Ru2Pt in I4/mmm
functional: RPA@r²SCAN
formation energy: -0.02 eV/atom

CdZn3SeTe3 in Amm2, -0.5% biaxial strain in the (010) plane
functional: PBEsol
strain energy per atom: 0.400 meV atom⁻¹
average in-plane normal stress (+ tensile, − compressive): -0.459 GPa

Ta₂NbVN₄ in P4mm
functional: MACE-MPA-0 (machine-learned potential)
remark: not the ground state; without LO-TO splitting
highest optical phonon frequency at Γ: 594 cm^-1

HfMo2CN2 in I4mm
functional: r2SCAN
ρλ figure of merit for c-axis transport: 137.4 10⁻¹⁶ Ω m²

VIr2Rh in P4/mmm, +2% biaxial strain in the (110) plane
functional: r2SCAN
volume: 14.1 Å³/atom

Ca₃SnS₄ in P4/mmm
functional: HSE06
volume: 23.6 Å³/atom

InMnGaF₆ in P312, -1.5% biaxial strain in the (0001) plane
functional: r2SCAN
magnetic moment: 0.56 μ_B/atom

PbSi₅ in C2/m
functional: LMBJ
remark: doubtful
CBM effective mass: 0.24 m_0

ZrTi₃C₂S₂ in P3m1
functional: revTPSS
volume: 13.1 Å³/atom

Hf2PdPt3 in P4mm
functional: PBEsol
in-plane ρλ product: 10.69 10⁻¹⁶ Ω m²
ρλ figure of merit for c-axis transport: 18.92 10⁻¹⁶ Ω m²
ν_VRH: 0.396

Ti₂N in R3̄m, on the lattice of Mo2N
functional: HISS
remark: without LO-TO splitting
highest optical phonon frequency at Γ: 687 cm^-1

WNi3Mg2 in P4/mmm
functional: optB88-vdW
electronic density of states near the Fermi level (within about 0.4 eV): 0.582 states/eV per atom

In₄PAs₂Sb in P4̄m2
functional: r2SCAN
volumetric mass density: 5.389 g/cm^3
average nearest-neighbour interatomic distance: 2.649 Å
lattice constant a: 4.365 Å
c lattice constant: 12.32 Å
average In-site bond length (4 nearest neighbors): 2.673 Å

Sr₂Al₇GaS₁₄ in P1
functional: HSE06
calculated energy gap: 3.59 eV

cubic Mg₂Si, +1% biaxial strain in the (001) plane
functional: r2SCAN
remark: without LO-TO splitting
highest optical phonon frequency at Γ: 278 cm^-1
measured: unstrained Mg2Si (Fm-3m): highest zone-centre phonon 267 cm⁻¹ (at 300 K)

CsRbLiGaH₆ in P3m1
functional: mBEEF
calculated lowest direct band-gap energy E_dir: 2.146 eV